Simulation summary

[hybrid DFT (HSE06)] TaWTiC3 [No. 146]: computed energy gap = 0.00 eV
[DFT (PBEsol)] Pt3Zn [P-6m2]: density of states N(E) averaged over approximately EF ± 0.2 eV = 0.829 states/eV per atom, mean carrier speed at the Fermi energy = 4.752 10⁵ m/s, orientationally averaged unscreened plasma frequency = 6.868 eV, in-plane Drude plasma frequency = 7.375 eV, c-axis Drude plasma frequency = 5.720 eV, (ρλ)_avg over directions = 6.584 10⁻¹⁶ Ω m²
[HSE03] NiAs-type SnCu [No. 194], (10-10) plane strained biaxially by +1.2% (remark: without LO-TO splitting): ω_max(Γ) = 210 cm⁻¹
[hybrid DFT (HSE06)] MgHg4STe4 [No. 119], (001) plane strained biaxially by +1.5%: computed direct band gap = 0.520 eV, strain energy = 1.949 meV per atom, average of the two in-plane principal stresses (tension taken as positive) = 0.625 GPa
[DFT (PBEsol)] Bi2Te3 [No. 167]: C33 = 48.13 GPa, C44 = 9.59 GPa, Poisson's ratio from the Hill-averaged bulk and shear moduli = 0.412, polycrystalline longitudinal sound velocity = 2.683 km/s, polycrystalline transverse sound velocity = 1.038 km/s, θD from elastic constants = 105.0 K [lab value: Bi2Te3 (R-3m): longitudinal speed of sound 2600 m/s (bulk reference value), transverse speed of sound 1.55 km/s (polycrystal, 300 K, resonant ultrasound), Debye temperature 165 K (from elastic constants, ultrasound)]
[MEAM (force field)] Mn2Fe2Ni [No. 107], uniaxially strained by -0.5% along [001]: V/N = 11.9 Å^3/atom
[DFT (PBEsol)] RbLiZnF6 [No. 149], uniaxially strained by -0.75% along [0001]: wavenumber of the lowest-lying optical phonon at the Brillouin zone centre (negative if imaginary) = 62.04 cm⁻¹
[r2SCAN+D3(BJ)-ATM+SOC] AlB3P2As2 [No. 156]: density of states N(E) averaged over approximately EF ± 0.2 eV = 0.120 states/eV per atom
[HISS] Mg4STe2Se [Pm]: V/N = 28.7 Å^3/atom
[DFT (r2SCAN)] Ta2GaC [No. 160]: phonon resistivity ρph perpendicular to c at T = 300 K = 11.60 μΩ cm, phonon resistivity ρph parallel to c at T = 300 K = 63.78 μΩ cm, EPC constant λ = 0.370, electron MFP at 300 K = 8.735 nm
[DFT (PBEsol)] LiTiPtAl [F-43m]: V/N = 14.0 Å^3/atom
[r2SCAN+D3(BJ)] K2SrSnS4 [I-42m], -3% biaxial strain in the (001) plane (remark: without LO-TO splitting): ω_max(Γ) = 338 cm⁻¹
[rev-vdW-DF2] In2AlBN4 [I-4], -1% uniaxial strain along [110]: computed energy gap = 1.49 eV
[DFT (PBEsol)] CaTi2Ir2 [No. 139], at p = 2.5 GPa (remark: without LO-TO splitting): ω_max(Γ) = 311 cm⁻¹
[DFT (r2SCAN)] Sc6Sn2N [No. 225]: computed energy gap = 0.00 eV
[HISS] niggliite (PtSn), under biaxial strain of +1.5% in the (0001) plane, other dimensions fixed (remark: without LO-TO splitting): ω_max(Γ) = 195 cm⁻¹
[r2SCAN+SOC] Sr2Ag3In [No. 8]: density of states N(E) averaged over approximately EF ± 0.2 eV = 0.570 states/eV per atom
[DFT-LDA] Sr4Sc4In3Ga [I4mm], -2% uniaxial strain along [110]: computed energy gap = 0.00 eV
[GAM] B3N2P [I-4m2]: θD from elastic constants = 1458 K
[BLYP] MgHg3Te4 [No. 156]: heat of formation = -0.45 eV atom⁻¹
[BEEF-vdW] La2CoGa [No. 160] (remark: doubtful: it relaxed to a cell whose proportions differ from the given one's by over 8%): density of states N(E) averaged over approximately EF ± 0.2 eV = 1.298 states/eV per atom, mean carrier speed at the Fermi energy = 1.929 10⁵ m/s
[DFT-LDA] CdSnGe2P4 [No. 82]: density of states N(E) averaged over approximately EF ± 0.2 eV = 0.328 states/eV per atom
[DFT (PBEsol)] Sr2BaBN3 [No. 123]: heat of formation = -0.93 eV atom⁻¹
[DFT-LDA] Sn4GeSi3 [Cm]: mh* (harmonic average over directions) = 0.087 m0, alloy formation enthalpy from the Cm parent compounds Ge5Si3 and Sn5Si3 = 13.89 meV per atom
[hybrid DFT (HSE06)] Mn2GaC [No. 12] (remark: doubtful): V/N = 12.4 Å^3/atom
[r2SCAN+D3(BJ)] AsSbSeTe2 [No. 12]: mass per unit volume = 6.135 g/cm^3, ⟨dNN⟩ = 2.821 angstrom, cell parameter a = 20.16 angstrom, lattice constant b = 4.075 angstrom, unit cell dimension c = 7.050 angstrom, ∠(a, c) of the conventional cell = 97.04 deg
[DFT (PBEsol)] Hf4RhZn [No. 123]: C33 = 168.5 GPa, C44 = 87.74 GPa, Poisson's ratio from the Hill-averaged bulk and shear moduli = 0.301, polycrystalline longitudinal sound velocity = 4.103 km/s, polycrystalline transverse sound velocity = 2.188 km/s, θD from elastic constants = 274.6 K
[DFT (PBEsol)] K2InGaS4 [No. 82]: mh* (harmonic average over directions) = 0.740 m0
[PET-MAD-S 1.6 (machine-learned potential)] CaCd2ZnTe4 [No. 82]: K0 = 38 GPa
[hybrid DFT (HSE06)] CdRhF6 [No. 148]: computed energy gap = 2.26 eV
[vdW-DF3-opt2] WMoSn [No. 139], (001) plane strained biaxially by -1%: density of states N(E) averaged over approximately EF ± 0.2 eV = 0.337 states/eV per atom
[DFT (PBEsol)] ScIn3Se6 [No. 146]: heat of formation = -0.76 eV atom⁻¹